crystal; symmetry; system; measured; method; remark; result
PtTe2; P6_3/mmc; -; PtTe2 (P-3m1): formation enthalpy = -14 kcal/mol (298 K); RPA@r2SCAN; -; formation energy -0.10 eV atom⁻¹
Be2CaNa2F8; R-3m; -; -; HSE06; -; electron band mass 0.58 m₀
ScCrB4; Cmmm; -; -; PET-OMat-S (machine-learned potential); -; softest optical mode frequency at q = 0 (negative if unstable) 238.3 cm^-1
Zn4Ru2La3; C2/m; -; -; SG4; -; atomic volume 21.0 Å^3/atom
CuNi2NbTi; Ama2; -; -; GAM; -; formation energy -0.01 eV atom⁻¹
Y2Se3; R-3; -; -; SevenNet-l3i5 (machine-learned potential); -; softest optical mode frequency at q = 0 (negative if unstable) 66.42 cm^-1
W2Ir3Pt3; P-6m2; -; -; MS0; -; electronic density of states near the Fermi level (within about 0.2 eV) 0.913 states/eV per atom
Ru4YSi6; I-42m; uniaxial strain ε = -3% along [110]; -; rSCAN; -; computed bandgap energy 0.00 eV
AlCr2LuO6; R3; -; -; TASK; -; electron band mass 1.75 m₀
tetragonal BiOBr; -; (001) in-plane biaxial strain of -3%; unstrained BiOBr (P4/nmm): volume = 20.64 Å³/atom (diffraction); HSE06+D3; -; atomic volume 21.0 Å^3/atom
Zr4C2SbS; P-6m2; -; -; PBEsol; -; "elastic stiffness constant C33 280.7 GPa; elastic stiffness constant C44 125.7 GPa; polycrystalline Poisson's ratio ν (Hill average) 0.269; polycrystalline P-wave velocity 6.350 km s⁻¹; isotropic aggregate V_S 3.569 km s⁻¹; Debye temperature from elastic wave velocities 466.9 K"
D022 Al3V; I4/mmm; -; -; optB88-vdW; -; "electronic density of states near the Fermi level (within about 0.2 eV) 0.241 states/eV per atom; average Fermi velocity 1.963 10⁵ m/s"
Zn5HgS5Se; P3m1; uniaxial strain ε = -0.8% along [0001]; -; PBEsol; -; "onset of the high-absorption region (α ≥ 10/μm) 2.992 eV; spectral reflectance at 589 nm 23.63 %; optical constant n at 589 nm 2.872; absorption index k at 589 nm 0.223; optical constant n at 193 nm 2.419; absorption index k at 193 nm 1.947"
ZrTiPd2Si2; R3m; +2.4% biaxial strain in the (11-20) plane; -; PBEsol; -; "onset of the high-absorption region (α ≥ 10/μm) 1.436 eV; spectral reflectance at 589 nm 59.49 %; optical constant n at 589 nm 5.064; absorption index k at 589 nm 3.637; optical constant n at 193 nm 1.225; absorption index k at 193 nm 2.607"
AgCuMgI4; Aem2; -; -; r²SCAN; -; atomic volume 35.1 Å^3/atom
InTlB2O6; R-3; (11-20) in-plane biaxial strain of -1%; -; HSE06@PBE; -; computed bandgap energy 3.24 eV
SnZrS4; P-4m2; -; -; HSE06; -; computed bandgap energy 1.78 eV
Ta6NbMo5; Immm; -; -; r2SCAN+rVV10; -; formation energy -0.16 eV atom⁻¹
Bi2Zr3As; Cmcm; constrained to the Zr3Bi2Sb lattice; -; PBEsol; -; computed bandgap energy 0.00 eV
Cd6S2SeTe3; P3m1; uniaxial strain ε = +2% along [0001]; -; HSE06; -; computed bandgap energy 0.87 eV
C3H3BrN2S3; P2_1/m; -; -; r2SCAN+D3(BJ); -; computed lowest direct band-gap energy E_dir 1.749 eV
Hf4FeCuP2; Pm; -; -; PET-OMat-S (machine-learned potential); -; "G_H 75.70 GPa; Hill Young's modulus E_H 195.4 GPa; polycrystalline Poisson's ratio ν (Hill average) 0.291; polycrystalline P-wave velocity 4.769 km s⁻¹; isotropic aggregate V_S 2.590 km s⁻¹; Debye temperature from elastic wave velocities 338.1 K"
GeS2; I-42d; (100) in-plane biaxial strain of +1%; -; HSE06; doubtful; electron band mass 0.73 m₀
CdCu2SiS2Se2; Fmm2; -; -; PBEsol; -; "lattice parameter a 7.828 Å; unit-cell parameter b 7.868 Å; lattice parameter c 10.54 Å; D_calc 5.008 g cm⁻³; mean NN distance 2.274 Å"